compound & symmetry & case & theory & remark & electron band mass [m_e] & experimental value \\
\hline
Cd₂Zn₂S₃Se & P3m1 & - & AM05+U & - & 0.15 & - \\
bismuth sulfide (Bi₂S₃) & Pnma & [010] axis strained uniaxially by +1% & PBE+D3(BJ) & - & 0.39 & Bi2S3 (Pnma): electron mass 0.76 m_e (polycrystal, 3.4e+19 carriers per cm³, 295 K) \\
YNbO4 & P-4m2 & - & revPBE & doubtful & 0.65 & - \\
zirconium titanium oxide (ZrTiO₄) & Cmmm & -1% equibiaxial strain in (001) & DFT (r2SCAN) & doubtful & 0.97 & - \\
copper indium gallium oxide (Cu₂InGaO₄) & P-3m1 & [0001] axis strained uniaxially by -2% & DFT-PBE & - & 0.49 & - \\
cadmium hafnium lead oxide (Cd₂HfPbO₆) & I4/m & - & DFT-PBE & - & 0.17 & - \\
Ge3Si3N8 & R3 & - & DFT-PBE & - & 0.36 & - \\
Pb2ZrTiO6 & P4/mmm & - & PBE+rVV10L+U & - & 0.28 & - \\
cesium magnesium bromide (Cs₃MgBr₅) & I4/mcm & - & PBEsol+U & - & 0.34 & - \\
Li4BaSe2I2 & P4/mmm & - & DFT-PBEsol & - & 0.56 & - \\
Na2WO4 & Fd-3m & +2.4% biaxial strain in the (001) plane & DFT-PBE & - & 0.57 & - \\
barium titanium tin oxide (Ba₃Ti₂SnO₉) & P4/mmm & at 8 GPa & DFT-PBEsol & - & 0.62 & - \\
HgZn₃S₂Se₂ & Amm2 & +2% equibiaxial strain in (010), other strain components zero & WC & - & 0.07 & - \\
α-LiAlO₂ & - & +1.5% equibiaxial strain in (0001), other strain components zero & DFT-PBE & - & 0.50 & - \\
SnGe₂O₆ & C222 & using the SnSi₂O₆ cell parameters & DFT (LDA) & - & 1.08 & - \\
baddeleyite-type TiO₂ & - & - & WC & - & 1.83 & TiO2 (anatase, I41/amd): electron mass 1 m_e (single crystal) \\
magnesium zinc sulfide (Mg₅ZnS₆) & C2/m & [100] axis strained uniaxially by -2% & DFT-PBEsol & - & 0.38 & - \\
bromargyrite (AgBr) & - & - & DFT (LDA) & - & 0.17 & electron mass 0.289 m_e (polaron mass, cyclotron resonance) \\
tungsten molybdenum oxide (WMoO₆) & Cmm2 & [001] axis strained uniaxially by -1.5% & DFT-PBE & doubtful & 0.46 & - \\
BeZnSeTe & P3m1 & - & GLLB-SC & - & 0.52 & - \\
AlB₃N₄ & Pmm2 & at 1 GPa & rev-vdW-DF2 & - & 0.73 & - \\
KMgBO₃ & P6₃/mmc & - & DFT (LDA) & - & 0.45 & - \\
CdCu3SnSiO8 & R3m & -3% biaxial strain in the (0001) plane, other dimensions held & DFT-PBEsol & doubtful: the gap is so narrow that the bands may be inverted & 1.65 & - \\
ZnBAlS₄ & I-4 & - & DFT (LDA) & - & 0.69 & - \\
SnGeSi2O8 & Cmm2 & - & DFT-PBEsol & - & 0.31 & - \\
lithium lutetium aluminum selenide (LiLu₄AlSe₈) & F-43m & +2.4% equibiaxial strain in (110), other strain components zero & DFT-PBEsol & - & 0.24 & - \\
hafnium zirconium oxide (HfZr₃O₈) & Amm2 & -1% equibiaxial strain in (010) & DFT (r2SCAN) & - & 0.85 & - \\
HfSi₇C₈ & R3m & - & DFT (r2SCAN) & - & 0.51 & - \\
alpha-PbO2-type GeO2 & Pbcn & - & DFT-PBE & - & 0.17 & - \\
AuAsF₄ & Cmmm & - & r2SCAN+D3(BJ) & - & 0.67 & - \\
Bi2Sb2Se3Te3 & R3m & - & PBE+D3(BJ) & doubtful: the gap is so narrow that the bands may be inverted & 0.12 & - \\
indium scandium zinc oxide (InScZnO₄) & R3m & at 8 GPa & rev-vdW-DF2 & - & 0.28 & - \\